Computed values

| Formula | Symmetry | System | Functional | Remark | Result | expt. |
|---|---|---|---|---|---|---|
| SnPd2Ti | - | (100) film, about 8 Å thick ({110} on the underlying tetragonal axes), with Pt for the outermost Pd | r²SCAN | - | work function 4.47 eV | - |
| MoNb2SiGe | Pmc2_1, orthorhombic | - | r²SCAN | - | mean distance from Ge to its 9 nearest neighbours 2.645 Å | - |
| Ag2GeS3 | Cc, monoclinic | - | HSE | - | energy of formation -0.30 eV/atom | Ag2GeS3 (Cmc21): formation enthalpy = -198 kJ/mol (298 K, EMF) |
| Sc3As2Te | C2/m, monoclinic | - | HSE | - | calculated band gap 0.00 eV | - |
| LiCsTeCl6 | P312, trigonal | - | LC-ωPBE | - | calculated widest gap near the Fermi level 8.481 eV; calculated gap between filled and empty levels 8.481 eV | - |
| Ga2AgLiS4 | I-4, tetragonal | substitutional Pb on the Ag site (PbAg), 1 in 4 | SOGGA | doubtful: it includes the strain energy of another functional's geometry | substitution energy 1.98 eV | - |
| barium disilicide | P6/mmm, hexagonal | - | r²SCAN | - | calculated band gap 0.00 eV | BaSi2 (Pnma): band gap = 1.24 eV (diffuse reflectance) |
| TaCrN | P31m | (10-10) surface, 17.5 Å film | HSE | doubtful: a missing or small moment may come from starting with too little spin, or none | density of states within about 0.2 eV of the Fermi level 0.462 states/eV per atom | - |
| hcp calcium | P6_3/mmc, hexagonal | (0001)-oriented surface, 19.2 Å film | optB86b-vdW | doubtful: it includes the strain energy of another functional's geometry | surface energy 0.54 J/m2 | - |
| Os4YLa | F-43m, cubic | substitutional Zr on the Y site (ZrY), 1 in 4 | HSE | - | density of states within about 0.4 eV of the Fermi level 0.705 states/eV per atom | - |
| Sb2SeTe2 | Pnma, orthorhombic | neutral Se interstitial (Se_i), 40-atom cell, from the pure elements | HSE | doubtful: it includes the strain energy of another functional's geometry | defect formation energy 0.74 eV | - |
| Rh5W | P-62m, hexagonal | - | vdW-DF-cx | - | density of states within about 0.4 eV of the Fermi level 1.046 states/eV per atom | - |